Calculated properties

(11-20)-oriented GaInPAs surface in P3m1, #156, thickness t = 6.1 Å by r2SCAN => calculated bandgap energy 1.0 eV
Cd3SeS2 in Cmc21, (110) surface, 12.6 Å film by HSE06@PBE => calculated bandgap energy 2.3 eV
(0001)-oriented trigonal tellurium surface in P3_121, #152, thickness t = 9.9 Å by PBE => calculated bandgap energy 0.0 eV [experiment: bulk Te (P3121): band gap = 0.33 eV (0 K)]
niobium selenide Nb2Se3 in P2_1/m, #11, (010) slab, thickness t = 6.9 Å by PBEsol => calculated bandgap energy 0.0 eV [experiment: bulk Nb2Se3 (P21/m): band gap = 0 eV (a metal, no gap)]
potassium sodium telluride KNaTe in Pnma, #62, (001) slab, thickness t = 18.5 Å by PBEsol => calculated bandgap energy 1.9 eV
silver gold sulfide Ag3AuS2 in R32, #155 by LAK => calculated bandgap energy 1.6 eV
CsICl2 (caesium dichloroiodide) in R-3m, #166, (11-20) slab, thickness t = 9.0 Å by LDA => calculated bandgap energy 2.0 eV
ZrO2, (001) film, about 8 Å thick, with Sn for the outermost Zr by HSE06@PBE => calculated bandgap energy 3.3 eV